First-principles data

PET-MAD-S 1.6 (machine-learned potential) predicts that TiPt (110) in P4/mmm, #123 (thickness t = 13.8 Å) has a surface energy γ of 2.18 J m-2. HSE12s+SOC gives Ca₂Pd₂Ag (100) in Immm, #71 (thickness t = 8.9 Å) a density of states within about 0.2 eV of the Fermi energy of 0.271 states/eV per atom. HISS gives MnSe in Pmm2, #25 a calculated maximum gap around the Fermi energy of 2.848 eV, a calculated ε(lowest unoccupied) − ε(highest occupied) of 2.848 eV and a highest spin magnetic moment among all atomic sites of 4.555 μ_B. In the lab, MnSe (NaCl type, Fm-3m) shows a band gap of 2.5 eV. DFT (PBEsol) gives a Fe substitutional on Cu in 2H-CuAlO₂ (sublattice concentration 1/8) a calculated maximum gap around the Fermi energy of 0.237 eV and a calculated ε(lowest unoccupied) − ε(highest occupied) of 0.000 eV. DFT (PBEsol) gives TaPt (110) in P4/nmm, #129 (thickness t = 7.1 Å) (remark: doubtful) a density of states within about 0.2 eV of the Fermi energy of 0.744 states/eV per atom. PBEsol+DMFT predicts that Ta2WMo in P4/mmm has a highest long-lived on-site d-electron moment in the paramagnetic (PM) phase of 0.058 μ_B, a maximum instantaneous local moment of a d shell of 1.727 μ_B and a mass enhancement m*/m of 1.032. DD-PBE0 predicts that Mn substituting for In (site 1 of 2) in epsilon-InSe in P-6m2 (1 in 16) has a calculated maximum gap around the Fermi energy of 0.409 eV, a calculated ε(lowest unoccupied) − ε(highest occupied) of 0.290 eV, a net spin magnetization integrated over the cell of 4 μ_B and a highest spin magnetic moment among all atomic sites of 4.218 μ_B. When undoped InSe (P-6m2) is measured, the band gap is 1.31 eV (4 K, near-band-edge photoluminescence peak). DFT (PBEsol) gives a Ge substitutional on Bi in Ca₄BiTe₂I in I4/mmm, #139 (sublattice concentration 1/4) (remark: doubtful) a substitution energy of 1.51 eV. DFT (PBEsol) gives CdGeO₃ perovskite (100) in Pnma, #62 (thickness t = 10.6 Å) (remark: doubtful: the cells may differ in a second way, such as a distortion that only some of them made, so their differences needn't come from the stated change) a surface energy γ of 0.94 J m-2. DFT (r2SCAN) predicts that a neutral Te-on-W antisite (next to 6 Se) in TaWSe3Te in P3m1 (36-atom cell) (remark: doubtful: the cells may differ in a second way, such as a distortion that only some of them made, so their differences needn't come from the stated change) has a density of states within about 0.4 eV of the Fermi energy of 0.397 states/eV per atom. SCAN+rVV10 gives ZrCuGa (11-20) in P-6m2, #187 (thickness t = 10.4 Å) (remark: doubtful: it includes the strain energy of another functional's geometry) a surface energy γ of 2.29 J m-2. TASK gives Sr₂HgAsSb in Cmc2₁, #36 an effective mass of electrons of 0.14 mₑ. vdW-DF-cx predicts that Rb₂Na₂Cd₂TeSe₃ in Pm, #6 has a formation energy per atom of -1.00 eV atom⁻¹. DFT (r2SCAN) gives a film with its surfaces parallel to the (010) planes of SrSn₂Se₃ (around 11 Å in thickness, indices relative to the ordered structure's axes, outermost Se exchanged for Te) (remark: doubtful: this method may have relaxed the cell to another structure than the given one) an electron affinity (EA) of 3.69 eV. DFT-LDA gives Nb substituting for Ta in MgTaNi2 in P4/mmm (1 in 8) (remark: doubtful: it includes the strain energy of another functional's geometry) a substitution energy of 0.21 eV. MACE-MPA-0 (machine-learned potential) predicts that Au substituting for Pd in PdPtNi2Ge2 in P4mm (1 in 4) has a substitution energy of 1.20 eV. r2SCAN+rVV10 gives a Cd substitutional on Ga (6-fold site) in Ga₂GeO₅ in Pnnm, #58 (sublattice concentration 1/8) (remark: doubtful: the moment doesn't fit the electron count, so bands are partly filled on this k-mesh) a net spin magnetization integrated over the cell of 0.500 μ_B and a highest spin magnetic moment among all atomic sites of 0.121 μ_B. MACE-MPA-0 (machine-learned potential) predicts that Fe₇PtNi₆ in P4/mmm, #123 has an elastic tensor component C44 of 112.0 GPa and a VRH Poisson's ratio of 0.301. optPBE-vdW gives CuMn₂InSe₄ in I-42m, #121 a highest spin magnetic moment among all atomic sites of 3.977 μ_B. DFT (PBEsol) gives a (11-20) film of TiAgIn (about 9 Å thick, with Mg for the outermost Ag) a nearest-neighbor distance averaged over all atoms of 2.797 Å, a thickness between the outermost atoms of 7.735 Å and a shortest interatomic distance between a substituted site and the remainder of the film of 2.931 Å. HISS gives Hf₄NiPd₇Sn₄ in P-43m, #215 (remark: doubtful: the cell and its end members may not have kept one structure) a HfPd₂Sn–HfNi₂Sn mixing energy (Fm-3m endmembers as reference) of 9.781 meV per atom. DFT (r2SCAN) predicts that Pd substituting for Ag in Ag2GeS3 in Cm (1 in 12) has an a-axis length of 7.055 Å, a cell parameter along the b axis of 11.62 Å, a c-axis lattice parameter of 6.458 Å, a mean dopant-site bond length (CN = 4) of 2.428 Å and a volume change per atom of -1.423 %. r2SCAN+D3(BJ) gives a neutral Ti vacancy (site 4 of 5) in Ti₅NbC₃N₃ in P3m1, #156 (48 atoms per supercell) a density of states within about 0.4 eV of the Fermi energy of 0.299 states/eV per atom. DFT-LDA predicts that Sc₄GaC₂Bi in P-6m2, #187 (remark: doubtful: it includes the strain energy of another functional's geometry) has a formation energy per atom of -0.66 eV atom⁻¹. HSEsol gives an Ag substitutional on Mg in orthorhombic MgGeN₂ (sublattice concentration 1/8) a calculated maximum gap around the Fermi energy of 2.248 eV, a calculated ε(lowest unoccupied) − ε(highest occupied) of 0.892 eV, a net spin magnetization integrated over the cell of 1 μ_B and a highest spin magnetic moment among all atomic sites of 0.306 μ_B. In experiments on MgGeN2 (Pna21), the band gap is 4.28 eV (film, optical transmittance). r2SCAN+rVV10 predicts that a Cl substitutional on O (site 2 of 3) in Cs₂LiMnO₄ in Cmc2₁, #36 (sublattice concentration 1/16) has a net spin magnetization integrated over the cell of 9 μ_B and a highest spin magnetic moment among all atomic sites of 2.316 μ_B. DFT (r2SCAN) gives a neutral Bi-on-Cu antisite defect (3-fold site) in Cu₄BiP₁₀ in R3m, #160 (30 atoms per supercell) a density of states within about 0.4 eV of the Fermi energy of 0.218 states/eV per atom. DFT (r2SCAN) predicts that the (0001) surface of NbCo3 in R-3m (8.2 Å film) has a workfunction of 4.80 eV. DFT (r2SCAN) gives SrRuIrSi₂ in I-4m2, #119 a formation energy per atom of -0.87 eV atom⁻¹. hybrid DFT (HSE06) gives Rh₂NiAl₄ (0001) in R-3m, #166 (thickness t = 6.7 Å) (remark: doubtful) a workfunction of 4.16 eV. DFT (r2SCAN) gives WMoCu₂Al₈ in P312, #149 an a-axis length of 4.887 Å and a c-axis lattice parameter of 8.509 Å. r2SCAN+SOC predicts that the (11-20) surface of LaIrAs2 in R-3m (8.1 Å film) has a workfunction of 3.84 eV.